Calculated properties

* TaSe2 [C2/m]: r2SCAN+D4 volume 22.4 Å³/atom; vs experiment: TaSe2 (P63/mmc): volume 21.58 Å³/atom (diffraction)
* GdGe39SbSe32S7 [P1]: DFT-r2SCAN volume 25.1 Å³/atom
* In2AsSe [P-3m1]: r2SCAN+rVV10 volume 29.1 Å³/atom
* Zr5N2 [C2/c]: DFT-r2SCAN volume 17.3 Å³/atom
* Mo2O3 [Pbcn]: DFT-HSE06 volume 10.6 Å³/atom
* Al2YbGeTe5 [R3m]: r2SCAN+D4 volume 31.4 Å³/atom
* CaPdAl6 [P4/mmm]: DFT-r2SCAN volume 19.3 Å³/atom
* GeH2TeO6 [P1]: r2SCAN+D4 volume 10.3 Å³/atom
* Fe3MnTi2Si2 [R3m]: DFT-r2SCAN volume 11.4 Å³/atom
* Al3BN4 [I-42m]: DFT-r2SCAN volume 9.2 Å³/atom
* Hg2FeTi2 [I4/mmm]: DFT-r2SCAN volume 17.3 Å³/atom
* ordered K0.5Na0.5InS2 [R-3m]: DFT-r2SCAN volume 22.4 Å³/atom